DFT results

## In$_{7}$Co$_{3}$ (Im-3m, no. 229), neutral indium vacancy defect (7-fold site), periodic cell with 40 atoms
r2SCAN results
density of states within about 0.4 eV of the Fermi level: 0.501 states/eV per atom
spin polarisation near the Fermi level: -43.28 %
net spin moment of the cell: 13.7 μB
largest spin moment on one atom: 1.713 μB

## NiRh$_{3}$Ru$_{4}$ (11-20) surface (P-6m2, no. 187), thickness t = 5.4 Å
HSE06 results
remark: doubtful: it includes the strain energy of another functional's geometry
surface energy: 2.6 J/m2

## GaS (R-3m, no. 166), substitutional rhodium impurity at the gallium site, on 1 of 14 sublattice sites
rVV10 results
net spin moment of the cell: 2 μB
largest spin moment on one atom: 0.997 μB

## MoYRa$_{2}$O$_{6}$ (110) surface (Fm-3m, no. 225), thickness t = 8.9 Å
HSE06 results
density of states within about 0.2 eV of the Fermi level: 0.367 states/eV per atom

## TiRu2Si (Fm-3m), (110) surface, 18.9 Å film
mBEEF results
density of states within about 0.2 eV of the Fermi level: 0.222 states/eV per atom

## AuPtW (100) surface (P4/nmm, no. 129), thickness t = 9.7 Å
HSE06 results
remark: doubtful: it includes the strain energy of another functional's geometry
surface energy: 2.3 J/m2

## Sc10Sb3As3 (P-62m), neutral Sc-on-As antisite, 32-atom cell
HSE06 results
density of states within about 0.4 eV of the Fermi level: 0.638 states/eV per atom

## In$_{3}$Hg$_{2}$Ag$_{3}$Te$_{4}$Se$_{4}$ (P2, no. 3)
r2SCAN+D4 results
volume: 31 Å³/atom

## CuAl5 (P4/mmm), Si substituting for Al (site 1 of 3), 1 in 20
SCAN+rVV10 results
density of states within about 0.4 eV of the Fermi level: 0.349 states/eV per atom

## IrMoV$_{2}$Zr$_{2}$ (Cmcm, no. 63)
PET-OMAD-S (machine-learned potential) results
bulk modulus: 171 GPa

## MnFe2ZnN (P4/mmm)
PBEsol results
net magnetic moment: 0.8 μB/atom

## Pd$_{3}$Zr$_{3}$Mg$_{2}$ (P6$_{3}$/mcm, no. 193), neutral zirconium antisite on the magnesium site, pure-element reservoirs, 32-atom supercell
SG4 results
remark: doubtful: it includes the strain energy of another functional's geometry
formation energy: 0.6 eV

## CuBaSF (100) surface (P4/nmm, no. 129), thickness t = 4.0 Å
HSE06 results
mean distance to the nearest neighbour: 2.422 Å
distance between the film's outermost nuclei: 2.542 Å
shortest distance between two atoms: 2.320 Å

## Zr3TiO8 (Fmm2), Bi substituting for Zr (4-fold site), 1 in 6
GW (G0W0@r2SCAN) results
calculated widest gap near the Fermi level: 2.751 eV
calculated gap between filled and empty levels: 1.006 eV

## PdNi$_{5}$C$_{2}$ (C2, no. 5)
PET-OMat-S (machine-learned potential) results
formation energy: 0.1 eV/atom

## HfTaNb (P3m1), Zr substituting for Nb, 1 in 9
HSE06 results
density of states within about 0.4 eV of the Fermi level: 0.929 states/eV per atom

## double perovskite WNiCa$_{2}$O$_{6}$
AK13 results
largest spin moment on one atom: 1.672 μB
observed: ordered moment 1.94 μB (for Ni, at 10 K, by neutron diffraction, on a powder)

## Sn5Ge7 (P3m1), neutral Ge vacancy (site 2 of 7), 36-atom cell, Sn-rich
PBEsol results
formation energy: 1.6 eV

## SnCd$_{3}$Te$_{4}$ (Pm-3m, no. 221)
PBEsol results
density of states within about 0.4 eV of the Fermi level: 0.229 states/eV per atom
shear modulus (Hill average): 25.70 GPa
Young's modulus (Hill average): 66.77 GPa
energy of mixing from SnTe and CdTe in the Fm-3m structure: -15.87 meV/atom
Poisson's ratio (Hill average): 0.299
longitudinal speed of sound in a polycrystal: 3.528 km/s

## Co$_{2}$RhLa$_{6}$ (P-31m, no. 162)
r2SCAN results
volume: 33 Å³/atom

## FeAc$_{2}$LiO$_{6}$ (Fm-3m, no. 225), neutral lithium antisite on the iron site, periodic cell with 40 atoms
TASK results
remark: not the ground state
net spin moment of the cell: 4.997 μB
largest spin moment on one atom: 2.851 μB

## HfSe$_{2}$ (R-3m, no. 166)
rev-vdW-DF2 results
elastic constant C44: 3.78 GPa
Poisson's ratio (Hill average): 0.283

## La5P4Sb (C2/m)
PET-OMAD-S (machine-learned potential) results
shear modulus (Hill average): 25.47 GPa
Young's modulus (Hill average): 67.64 GPa
Poisson's ratio (Hill average): 0.328
longitudinal speed of sound in a polycrystal: 4.243 km/s
transverse speed of sound in a polycrystal: 2.148 km/s
elastic Debye temperature: 235.3 K

## V$_{3}$S$_{4}$ (C2/m, no. 12)
TPSS results
net magnetic moment: 0.3 μB/atom